Computed values

1. Heusler MnCo2Sn: HSEsol average volume per atom 13.4 Å³/atom [experimental value: volume 13.57 Å³/atom (diffraction)]
2. monoclinic ordered PbSnSe0.5S0.5Te [Pm]: PET-MAD-S 1.6 (machine-learned potential) average volume per atom 31.1 Å³/atom
3. MgGa [Pm-3m]: r2SCAN meta-GGA average volume per atom 18.7 Å³/atom [experimental value: MgGa (I41/a): volume 19.16 Å³/atom (diffraction)]
4. tetragonal Tl2BiOF5 [I4mm]: PBE0 average volume per atom 21.2 Å³/atom
5. Mn4Al3In [I4/mmm]: GGA-PBEsol average volume per atom 13.7 Å³/atom
6. rhombohedral SrGa2P2 [R-3m]: optB88-vdW average volume per atom 22.8 Å³/atom
7. Mg2PtAg [Fm-3m]: PET-OMAD-S (machine-learned potential) average volume per atom 16.4 Å³/atom
8. tetragonal NbAg3 [P4/nmm]: r2SCAN meta-GGA (remark: doubtful: two programs disagree under PBEsol) average volume per atom 17.7 Å³/atom
9. rhombohedral ordered In0.5Ga0.5P0.25As0.75 [R3m]: DFT-LDA average volume per atom 24.2 Å³/atom
10. BaPdAgZn [R3m]: TPSS average volume per atom 24.5 Å³/atom
11. trigonal HfSn2O6 [P-31m], uniaxial [0001] strain of -1.2%: N12 average volume per atom 11.8 Å³/atom
12. HfTiBS [P63mc]: GGA-PBEsol average volume per atom 14.2 Å³/atom
13. Pb7Se5Te2 [R-3m]: PET-MAD-S 1.6 (machine-learned potential) average volume per atom 31.1 Å³/atom
14. trigonal Sc2GeSb2Te7 [P-3m1], +2% (0001) biaxial strain: r²SCAN+rVV10 average volume per atom 31.5 Å³/atom
15. tetragonal ordered Hf0.5Zr0.5SiO4 [I-4], -2.4% (001) biaxial strain: r2SCAN meta-GGA average volume per atom 9.5 Å³/atom
16. orthorhombic B5N3As2 [Imm2]: GGA-PBEsol average volume per atom 8.6 Å³/atom
17. K2WO2F4 [C2/m]: r2SCAN meta-GGA average volume per atom 15.1 Å³/atom
18. Sc2SiGeSe6 [R3]: rVV10 average volume per atom 25.2 Å³/atom
19. rhombohedral tin sesquisulfide (Sn2S3) [R-3m]: rVV10 average volume per atom 24.0 Å³/atom [experimental value: Sn2S3 (Pnma): volume 23.34 Å³/atom (diffraction)]
20. trigonal Ca2CdO3 [P-3m1]: LAK average volume per atom 14.0 Å³/atom
21. rhombohedral Ba2HgO3 [R-3m]: WC average volume per atom 22.2 Å³/atom
22. orthorhombic K2AgF3 [Immm]: GGA-PBEsol average volume per atom 17.1 Å³/atom
23. tetragonal BaMnGe [P4/nmm], -2% (100) biaxial strain: r²SCAN+rVV10 (remark: doubtful: this method may have relaxed the cell to another structure than the given one) average volume per atom 30.0 Å³/atom [experimental value: unstrained BaMnGe (P4/nmm): volume 26.93 Å³/atom (diffraction)]
24. trigonal SnW4S3Se7 [P3m1]: vdW-DF3-opt2 average volume per atom 20.6 Å³/atom